Ho2Ti2O7 pyrochlore by r2SCAN → bulk elastic modulus 210 GPa; vs experiment: bulk modulus 213 GPa (high-pressure X-ray diffraction)
zinc blende BeSe by DD-r2SCANH with spin-orbit coupling → calculated bandgap 3.92 eV; vs experiment: band gap 4.2 eV
YSbSe3 (space group R3m) by r2SCAN → magnetic moment 0.00 μB per atom
scheelite SrWO4 (space group I41/a) by HSE06 → κph(300 K) along a from HSE06 Boltzmann transport calculations 2.60 W/(m·K), lattice thermal conductivity along the b axis at 300 K from the Boltzmann transport equation with HSE06 2.60 W/(m·K), κL,c (300 K, BTE, HSE06) 2.50 W/(m·K), HSE06 BTE mean free path Λ50 at 50% thermal conductivity accumulation at 300 K 14.7 nm, average isotopically pure lattice thermal conductivity at 300 K (BTE, HSE06) 2.58 W/(m·K), 4-phonon scattering normalised by total scattering for heat-transporting modes at 300 K (phonon Boltzmann equation, HSE06 hybrid DFT) 7.4 %; vs experiment: thermal conductivity 3.133 W/(m K) (in the basal plane, 303.15 K, laser flash diffusivity with DSC specific heat), thermal conductivity 2.948 W/(m K) (along c, 303.15 K, laser flash diffusivity with DSC specific heat)
YIr3P (space group I4mm) by r2SCAN → atomic volume 16.6 Å^3/atom
GaAlSb2 (space group P-4m2), temperature: 300, grain: 20 by r2SCAN → r2SCAN BTE lattice thermal conductivity along c at 300 K 40.58 W/(m·K)
B3 MgS by PBE0 → bandgap calculated with the PBE0 hybrid functional 5.26 eV
(105) SrCa2Zn4 surface (space group Immm) by r2SCAN (remark: perhaps lowered by a distortion) → surface energy γ 0.58 J/m2
ZnSc2Se4 (space group Fd-3m) by r2SCAN → formation enthalpy -1.64 eV/atom
Sc10Ga3Sb3 (space group P-62m) by r2SCAN → atomic volume 21.9 Å^3/atom
hexagonal ZnS, temperature: 300 by PBEsol → largest principal value of the PBEsol BTE lattice thermal conductivity tensor at 300 K 40.23 W/(m·K), average lattice thermal conductivity of the isotopically pure crystal at 300 K (BTE, PBEsol) 43.05 W/(m·K), four-phonon scattering fraction for heat-carrying phonons at 300 K (BTE, PBEsol) 27.8 %, Λ50 (PBEsol phonon BTE, 300 K) 386.9 nm, κL along a at 300 K (PBEsol, phonon BTE) 37.43 W/(m·K), PBEsol phonon thermal conductivity in the b direction at 300 K from Boltzmann transport theory 37.43 W/(m·K); vs experiment: ZnS (wurtzite, P63mc): thermal conductivity 27 W/(m K) (in the basal plane)
Mn4RuAl5 (space group Pmmm), (111) surface by r2SCAN → surface energy γ 1.79 J/m2